Calculated properties

Q: What does MACE-MPA-0 (machine-learned potential) give for Co2Fe3Pt (P-3m1, #164)?
A: The mean atomic volume is 12.6 Å^3/atom.

Q: What does DFT-r2SCAN give for ordered Ba0.8Ca0.2O (I4/m, #87)?
A: The crystal density is 5.624 g/cm³, the ⟨dNN⟩ is 2.571 Å, the lattice parameter along the a axis is 8.537 Å, the lattice constant c is 5.424 Å and the average distance from the Ba site to its 6 nearest neighbors is 2.749 Å.

Task: estimate the BLYP result for Mn2P2Ti (I4/mmm, #139).
Answer: D(E) averaged from about 0.2 eV below to about 0.2 eV above EF 0.924 states/eV per atom

Task: estimate the DFT-PBEsol result for CrO2Sr (P4/mmm, #123) (in the SrCuO2 lattice).
Answer: net spin moment 0.74 μB/atom

Task: estimate the SCAN result for Fe3PtNi2 (Cmmm).
Answer: net spin moment 1.72 μB/atom

Task: estimate the DFT-PBEsol result for K2S7SeSn4 (P1, #1).
Answer: computed band gap Eg 1.54 eV

Q: What does AM05 give for Ba3Sr3Zn2CdSn3 (Imm2) (remark: doubtful: it includes the strain energy of another functional's geometry)?
A: The ΔEf is -0.49 eV atom⁻¹.

Task: estimate the optB88-vdW result for Al2CIn (P6_3/mmc, #194) (at a pressure of 6 GPa).
Answer: D(E) averaged from about 0.2 eV below to about 0.2 eV above EF 0.134 states/eV per atom

Task: estimate the DFT-PBEsol result for ZrMoWO8 (Cm) (+1.5% uniaxial strain along [010]) (remark: doubtful).
Answer: directionally averaged hole effective mass (harmonic mean) 1.938 mₑ

Q: What does DFT-PBEsol give for zincblende CoN?
A: The mean atomic volume is 9.3 Å^3/atom.

Q: What does DFT-HSE06 give for Mg2O8V3 (C2/m, #12)?
A: The largest atomic spin magnetic moment is 0.983 μB.

Task: estimate the PBEsol+SOC result for Fe3NiO6 (Cmmm, #65).
Answer: net spin moment 0.43 μB/atom

Task: estimate the DFT-HSE06 result for CaPtPd2 (P4/mmm).
Answer: Debye temperature ΘD from the average sound velocity 263.3 K

Q: What does HSE06+D3 give for Cl3Ge (R-3, #148)?
A: The crystal density is 2.249 g/cm³, the ⟨dNN⟩ is 2.122 Å, the lattice parameter along the a axis is 6.490 Å, the lattice constant c is 21.74 Å and the mean first-shell distance ⟨R⟩ for the Cl site is 2.122 Å.

Task: estimate the r²SCAN+D3(BJ) result for C16H11ClO (P1, #1).
Answer: mean atomic volume 9.9 Å^3/atom
Measurements on it find a volume of 10.22 Å³/atom (100 K, diffraction).

Task: estimate the GW (G0W0 from PBEsol) result for SnPtS4 (P-4m2).
Answer: computed Eg (direct) 2.281 eV